Calculated properties

Compound & Space group & System & experimental value & Functional & Remark & Result \\
\hline
Ag$_{8}$Cd$_{4}$MnS$_{4}$Se$_{12}$Sn$_{3}$ & Cm, #8 & - & - & HSE & - & calculated band gap 0.00 eV \\
Ni$_{2}$PtSi & P4/mbm, #127 & - & - & r²SCAN & - & formation energy -0.48 eV/atom \\
Pd15AuSb4 & P4/mmm & - & - & r²SCAN & - & mean energy of a set of vacancies 0.61 eV \\
Al$_{17}$La$_{2}$ & R-3m, #166 & - & - & r2SCAN+rVV10 & - & bulk modulus 82 GPa \\
As$_{3}$Nb$_{4}$ & Cmcm, #63 & (001) facet & - & r²SCAN & - & surface energy 1.61 J/m2 \\
InS & P6$_{3}$/mmc, #194 & - & InS (Pnnm): volume = 23.29 Å³/atom (diffraction) & vdW-DF3-opt2 & - & volume 26.5 Å³/atom \\
orthorhombic CaO$_{3}$Zr & Pnma, #62 & neutral oxygen-site vacancy & - & r²SCAN & - & change of the net moment by a vacancy 0.00 μB \\
N$_{6}$YZr$_{4}$ & Cmcm, #63 & - & - & GGA-PBEsol & - & bulk modulus 219 GPa \\
α-PbO2-type GeO2 & Pbcn & (001) surface & - & GGA-PBEsol & - & surface energy 1.41 J/m2 \\
1T-MoS$_{2}$ & - & - & MoS2 (R3m): volume = 17.73 Å³/atom (diffraction) & r2SCAN+rVV10 & - & volume 17.9 Å³/atom \\
Au$_{4}$Pd$_{2}$Pm & I4/mmm, #139 & - & - & r²SCAN & - & density 14.51 g/cm³; energy above competing phases -10 meV/atom; states at Fermi level 0.41 per eV per atom \\
AsPSiZn & I2$_{1}$2$_{1}$2$_{1}$, #24 & - & - & HSE & - & volume 20.3 Å³/atom \\
NiPb$_{3}$Tb$_{5}$ & P6$_{3}$/mcm, #193 & (10-12) facet, ISPIN = 1 & - & r²SCAN & - & surface energy 1.05 J/m2 \\
Ti2Zn2Al & P4/m & (100) surface & - & r²SCAN & - & surface energy 1.81 J/m2 \\
Ir$_{3}$Si$_{2}$ & P-3m1, #164 & (10-13) facet & - & r²SCAN & - & work function 5.06 eV \\
CuF$_{4}$Sr & I4/mcm, #140 & - & - & r2SCAN+U & - & magnetic moment 0.00 μB/atom \\
AsS$_{2}$ & C2/m, #12 & - & - & r2SCAN+rVV10 & - & formation energy -0.08 eV/atom \\
SrBiVO5 & P-1 & - & - & r2SCAN+U & - & swelling on filling with Li 5.2 %; mean voltage on filling with Li 1.08 V; energy above rivals once filled with Li 134 meV per atom; Li atoms taken up per formula unit 1; mean binding energy of Li in the voids 1.08 eV \\
BiLa$_{17}$O$_{36}$Sc$_{6}$ & P1, #1 & (101) facet & - & r²SCAN & - & surface energy 1.06 J/m2 \\
Se$_{4}$SiSr$_{2}$ & P2$_{1}$/c, #14 & - & - & HSE & - & calculated band gap 3.23 eV \\
LiNb$_{3}$O$_{8}$ & P2$_{1}$/c, #14 & rhodium substituting for niobium & - & the study of a defect (r2SCAN, along one configuration coordinate) & - & width of the defect's emission band at half its height, at 300 K 0.56 eV; defect's Huang-Rhys factor 6.5 \\
Bi$_{3}$NiTh$_{5}$ & P6$_{3}$/mcm, #193 & (11-20) facet, ISPIN = 1 & - & r²SCAN & - & work function 3.56 eV \\
IrRh$_{36}$Sn$_{23}$ & R3, #146 & - & - & GGA-PBEsol & the magnetic order is undecided & magnetic moment 0.01 μB/atom \\
BeS$_{5}$Zn$_{4}$ & I-4, #82 & - & - & DD-RSH-CAM with spin-orbit coupling & - & calculated excess of the least direct gap over the band gap by DD-RSH-CAM 0.00 eV \\
As$_{3}$RbZn$_{4}$ & P4/mmm, #123 & - & - & r²SCAN & - & density 5.29 g/cm³; energy above competing phases -23 meV/atom; cohesive energy 2.30 eV/atom \\
BaF$_{6}$Sn & R-3, #148 & - & - & r2SCAN+rVV10 & - & volume 14.2 Å³/atom \\
PtRb$_{2}$Te$_{2}$ & Immm, #71 & - & - & r2SCAN+rVV10 & - & elongation of the equilibrium shape 1.58; flatness of the equilibrium shape 1.33; share of the equilibrium shape on its main form of face 59 %; mean surface energy of the equilibrium shape 0.37 J/m²; formation energy of a 5 nm particle -0.828 eV per atom; sphericity of the equilibrium shape 0.848 \\
ErPd2Si2 & #139 & (112)-oriented surface & - & RPBE & on (112), next to Er and Pd & energy of H2's fragments side by side in RPBE 0.29 eV \\
O$_{11}$P$_{2}$SrTa$_{2}$ & R-3m, #166 & - & - & r²SCAN & - & volume 13.9 Å³/atom \\
Ca$_{2}$Rh$_{3}$Sb & R-3m, #166 & temperature: 1600 & - & PET-MAD, by classical dynamics & - & mean linear thermal expansion from 300 K to 1600 K in dynamics under a universal potential 13.6 10⁻⁶/K \\
Ag3AsSe3 & R3c & - & - & r2SCAN+rVV10 & with most of the surface rearranged & elongation of the equilibrium shape 1 \\
CdO$_{4}$Pd$_{3}$ & Pm-3n, #223 & (211) facet & - & RPBE & - & adsorption energy of O by RPBE 1.86 eV; adsorption energy of OH by RPBE 0.02 eV; adsorption energy of O less that of OH by RPBE 1.84 eV \\